HSE06 run on AgCd2GaS4 (Pmn21, no. 31), Au(Ag), 1 in every 4 substituted finished: calculated max. energy gap near EF = 2.263 eV, calculated E_LUMO − E_HOMO = 2.263 eV; vs observed: undoped AgCd2GaS4 (Pmn21): band gap = 2.15 eV (300 K)
HSE06 run on Li2RhO2F (P-3m1), neutral Li vacancy, 54-atom cell finished: calculated max. energy gap near EF = 2.934 eV, calculated E_LUMO − E_HOMO = 0.384 eV, cell spin magnetic moment = 1 Bohr magnetons, largest atomic spin magnetic moment = 0.170 Bohr magnetons
MACE-MPA-0+D3(BJ) (machine-learned potential) run on LuSb5TeO12 (P1, no. 1) finished: cell volume per atom = 15 A^3/atom
r2SCAN+D3(BJ) run on Mg2VI6 (C2/m, no. 12), 2D sheet, 2 monolayers finished: conduction band minimum below the vacuum level = 3.1 eV
vdW-DF-C09 run on BaLaNi2As2 (P-3m1, no. 164), (11-20) surface plane, 8.2 Å thick finished: DOS near EF (about ±0.2 eV) = 1.012 states/eV per atom
r2SCAN run on alpha-cristobalite silica, Nb(Si), 25% Nb-doped finished: cell spin magnetic moment = 1 Bohr magnetons, largest atomic spin magnetic moment = 0.423 Bohr magnetons
PET-OMat-S (machine-learned potential) run on CrPd8 (I4/mmm, no. 139) (remark: not the ground state; without LO-TO splitting) finished: highest-frequency Γ mode without LO–TO splitting = 212 cm-1
HSE06 run on LaRhSn2 (Cmcm, no. 63), (100) surface plane, 4.5 Å thick finished: DOS near EF (about ±0.2 eV) = 0.424 states/eV per atom
PBEsol run on Nb4O5 (P42/nmc, no. 137), C(O) (site 2 of 2), 1 in every 20 substituted finished: DOS near EF (about ±0.4 eV) = 0.384 states/eV per atom
LDA run on FeRh2Co (I-4m2, no. 119) finished: DOS near EF (about ±0.2 eV) = 1.482 states/eV per atom, ⟨vF⟩ = 2.633 10⁵ m/s, spin polarization P close to the Fermi level = 9.47 %, largest atomic spin magnetic moment = 2.308 Bohr magnetons
sX-LDA run on BeZn4S5 (I-4m2, no. 119), (100) surface plane, 3.7 Å thick finished: ionization energy = 6.8 eV
r2SCAN run on LaScAl2 (P4/mmm, no. 123), (110) surface plane, 10.0 Å thick finished: surface energy per unit area = 1.0 J/m^2